DFT results

| crystal | symmetry | system | functional | volume [Å³ per atom] | lab value |
|---|---|---|---|---|---|
| Al₅InN₆ | P3m1 | - | LDA | 11.0 | - |
| 2H-CSi | P6₃mc | from an initial WZ structure | LDA | 10.1 | volume 10.34 Å³/atom (diffraction) |
| MgZn2Se3 | P3m1 | - | PBE | 25.2 | - |
| gray As | R-3m | - | SevenNet-l3i5+D3(BJ) (machine-learned potential) | 21.3 | volume 21.53 Å³/atom (diffraction) |